HSE06 predicts that a (100) film of Y2RhNiAl (about 8 Å thick (on the ordered crystal's own axes), with Ga for the outermost Al) has a calculated band gap of 0.00 eV.

r2SCAN predicts that Hg incorporated on the Al sublattice (Hg_Al) (site 6 of 6) in orthorhombic Al8 As7 Sb1 (No. 25) (1 in every 16 substituted) has an energy of substitution of 1.84 eV.

HISS gives hexagonal Cu3 Ga2 Y1(10-10) surface (No. 194) (3.5-Å-thick slab) an electronic density of states near the Fermi level (within about 0.2 eV) of 0.325 states/eV per atom.

HSE06 gives tetragonal Al3 Ge1 Pt4 Y2 (No. 115) an electronic density of states near the Fermi level (within about 0.4 eV) of 0.340 states/eV per atom.

r2SCAN predicts that Zn incorporated on the In sublattice (Zn_In) (site 2 of 2) in rhombohedral Cl6 Cs1 In2 Y1 (No. 146) (1 in every 6 substituted) has a total magnetic moment per cell of 1 μ_B and a highest spin magnetic moment among all atomic sites of 0.352 μ_B.

r2SCAN+rVV10 predicts that Ag incorporated on the In sublattice (Ag_In) in wurtzite indium(III) nitride (1 in every 18 substituted) has a calculated occupied-unoccupied gap of 0.000 eV.

PBEsol predicts that monoclinic Rb1 S1 Tl1 (No. 12) has a shortest interatomic distance of 2.818 Å.

r2SCAN gives tetragonal Co9 Ti1 V2 (No. 123) an electronic density of states near the Fermi level (within about 0.4 eV) of 0.900 states/eV per atom.

When Cd3 O4 Zn1 (alloy, Fm-3m) is measured, the optical gap is 2.8 eV. HSE06 predicts that orthorhombic Cd3 O4 Zn1 (No. 65) has a calculated width of the largest electronic gap close to E_F of 0.918 eV and a calculated occupied-unoccupied gap of 0.918 eV.

r2SCAN gives tetragonal Ca1 Cu4 P2(001) surface (No. 136) (3.7-Å-thick slab) an ionization potential (IP) of 4.01 eV.

r2SCAN predicts that hexagonal As1 Ca2 Cu2 Sb1 (No. 187) has a lattice parameter a of 4.305 Å and a c-axis lattice parameter of 8.093 Å.

rev-vdW-DF2 predicts that monoclinic Ga1 Nb5 Sn2(010) surface (No. 15) (10.6-Å-thick slab) has an electronic density of states near the Fermi level (within about 0.2 eV) of 0.863 states/eV per atom.

When CeO2 (Fm-3m) is measured, the electron affinity is 4 eV (from conduction band minimum versus vacuum). r2SCAN+D4 gives the (110) surface of ceria (CeO2) (Fm-3m) (9.5 Å film) an electron affinity (EA) of 3.22 eV.

MACE-MPA-0 (machine-learned potential) gives Pb2SnSTe2 (I4/mmm) a volume per atom of 32.2 A^3/atom.

PBEsol gives tetragonal In1 La3 Mg2(110) surface (No. 123) (13.8-Å-thick slab) an electronic density of states near the Fermi level (within about 0.2 eV) of 1.103 states/eV per atom.

mBEEF gives hexagonal Ca2 Ir1 Mg3(10-10) surface (No. 194) (15.3-Å-thick slab) an electronic density of states near the Fermi level (within about 0.2 eV) of 0.609 states/eV per atom.

PBEsol gives trigonal Bi1 Ca1 I6 K1(11-20) surface (No. 149) (7.9-Å-thick slab) an electron affinity (EA) of 4.05 eV.

HSE06+D3 gives a sheet of Mg2VI6 (P-31m) (1 layer) a total magnetic moment per atom of 0.33 μB/atom.

SG4 gives orthorhombic Cd1 Hg2 S2 Se1(010) surface (No. 36) (10.9-Å-thick slab) (remark: doubtful: it includes the strain energy of another functional's geometry) a surface energy per unit area of 0.19 J/m2.

HISS+SOC predicts that a two-dimensional crystal of monoclinic Ga4 S3 Te1 (No. 8) (2-layer-thick film) has a calculated min. direct gap of 2.193 eV.

HISS predicts that orthorhombic Bi2 Cs1 F7(100) surface (No. 65) (3.6-Å-thick slab) has a calculated band gap of 5.79 eV.

HSE06 gives Ag incorporated on the Au sublattice (Ag_Au) in δ-AuSn (No. 194) (dopant: Ag, 12.5%) an electronic density of states near the Fermi level (within about 0.4 eV) of 0.323 states/eV per atom.

r2SCAN predicts that In substituting for Pd in Ca2PdNi3As4 (P-4m2) (1 in 4) has an electronic density of states near the Fermi level (within about 0.4 eV) of 0.448 states/eV per atom.

LDA predicts that rhombohedral Cd4 S1 Te4 Zn1(11-20) surface (No. 160) (4.4-Å-thick slab) has an ionization potential (IP) of 5.66 eV.

r2SCAN gives neutral interstitial Sr (Sr_i) in orthorhombic Ca1 Mo1 N4 Sr2 (No. 31) (pure-element reservoirs, 32-atom supercell) a ΔE_f of 2.18 eV.

vdW-DF-C09 predicts that a neutral Mg-site vacancy (V_Mg) in cubic magnesium sulphide (No. 216) (54-atom simulation cell) has a total magnetic moment per cell of 2 μ_B and a highest spin magnetic moment among all atomic sites of 0.380 μ_B.

r2SCAN+SOC gives TiTaNbMo6 (Fmm2) an electronic density of states near the Fermi level (within about 0.4 eV) of 0.684 states/eV per atom.

PBEsol predicts that O substituting for N (site 5 of 8) in Hf3Zr2V3N8 (R3m) (12.5% O) (remark: doubtful) has a total magnetic moment per cell of 0.770 μ_B and a highest spin magnetic moment among all atomic sites of 0.837 μ_B.

PBEsol gives a neutral Al-on-Ni antisite defect (Al_Ni) in orthorhombic Ag1 Al4 Co2 Ni1 (No. 65) (32-atom simulation cell) an electronic density of states near the Fermi level (within about 0.4 eV) of 0.481 states/eV per atom.

r2SCAN gives monoclinic Au1 S3 Sr1 Y1 (No. 11) a heat of formation of -1.81 eV atom⁻¹.

r2SCAN gives Ti substituting for Hf in LaHf2Pd9 (P4/mmm) (1 in 4) an electronic density of states near the Fermi level (within about 0.4 eV) of 0.157 states/eV per atom.

PET-MAD-S 1.6 (machine-learned potential) predicts that TiW3 (R-3m) has a heat of formation of -0.11 eV atom⁻¹.